## Al1 Bi2 Sc1 (space group R-3m)
PET-OMAD-S (machine-learned potential) results
cell volume per atom: 26.0 Å³/atom

## Ge1 N4 Si2 (space group Pm), at 6 gigapascals
GGA-PBEsol results
cell volume per atom: 10.8 Å³/atom

## Al1 Ga2 P3 (space group P3m1)
r2SCAN meta-GGA results
cell volume per atom: 20.4 Å³/atom

## zinc metasilicate (space group R32), uniaxial strain ε = +1.5% along [11-20]
GGA-PBEsol results
cell volume per atom: 9.0 Å³/atom
lab value: unstrained ZnSiO3 (C2/c): volume 11.05 Å³/atom (diffraction)

## Nb1 O6 Pb2 Ti1 (space group P4/mmm)
SevenNet-l3i5 (machine-learned potential) results
cell volume per atom: 13.2 Å³/atom

## Ga1 In1 N4 Y2 (space group P-42m)
WC results
cell volume per atom: 15.6 Å³/atom

## Hf1 Pt1 S2 Se2 (space group P2/m)
PBE+D3(BJ) results
cell volume per atom: 21.4 Å³/atom

## cubic perovskite barium ruthenate (space group Pm-3m)
GGA-PBE results
cell volume per atom: 13.2 Å³/atom
lab value: BaRuO3 (R-3m): volume 13.78 Å³/atom (diffraction)

## B2 AuMg
PET-MAD-S 1.6 (machine-learned potential) results
cell volume per atom: 17.6 Å³/atom
lab value: volume 17.31 Å³/atom (diffraction)

## Ge1 Ni1 Pt1 Si1 (space group Pmc21)
PET-MAD-S 1.6 (machine-learned potential) results
cell volume per atom: 14.2 Å³/atom

## C5 Ge1 Si4 (space group R3m), +3% (0001) biaxial strain
GGA-PBE results
cell volume per atom: 11.4 Å³/atom

## K5CsS6 (space group Amm2)
PET-OMAD-S (machine-learned potential) results
cell volume per atom: 31.0 Å³/atom

## Ge1 O8 Si1 Ti2 (space group Immm)
PET-MAD-S 1.6 (machine-learned potential) results
cell volume per atom: 9.5 Å³/atom

## platinum
EAM (force field) results
cell volume per atom: 15.1 Å³/atom
lab value: volume 15.09 Å³/atom (diffraction)

## Ag7 Au1 (space group Pmm2)
GFN1-xTB (tight binding) results
cell volume per atom: 19.0 Å³/atom

## Cu1 I4 In1 (space group R-3m)
PBE+D3(BJ) results
cell volume per atom: 31.6 Å³/atom